First-principles data

| Formula | Space group | Case | Theory | Remark | Result | lab value |
|---|---|---|---|---|---|---|
| ZrV₆Pb₂O₁₈ | P1 | - | PBE+U | - | average volume per atom 12.4 Å³/atom | - |
| Ba₂Si₃Ge | Imm2 | - | DFT-PBEsol | - | electronic DOS in a window of about ±0.2 eV centered on the Fermi energy 0.316 states/eV per atom | - |
| YScTa2O8 | P2 | +1.6% biaxial strain in the (001) plane, other dimensions held | HSEsol | - | computed smallest direct gap 5.663 eV | - |
| IrPt2Ni5Si8 | Pm | -1.2% biaxial strain in the (001) plane | DFT-PBEsol | - | average volume per atom 12.7 Å³/atom | - |
| Pb2SSe | R-3m | at 1 GPa | DFT-PBEsol | doubtful: the gap is so narrow that the bands may be crossed or inverted | computed smallest direct gap 0.116 eV | PbS0.5Se0.5 (alloy, Fm-3m) at ambient pressure: band gap 0.33 eV (300 K) |
| RbGaCuN2 | P-4m2 | +1% uniaxial strain along [001] | DFT (LDA) | doubtful | uniaxial stress σ (positive in tension) 0.854 GPa | - |
| Hf₂WTaO₈ | Cmmm | - | SevenNet-l3i5 (machine-learned potential) | - | average volume per atom 12.7 Å³/atom | - |
| KLaRu₂O₆ | Amm2 | +4.5% (001) biaxial strain | MACE-MPA-0+D3(BJ) (machine-learned potential) | without LO-TO splitting | highest Γ-point phonon frequency 504 cm-1 | - |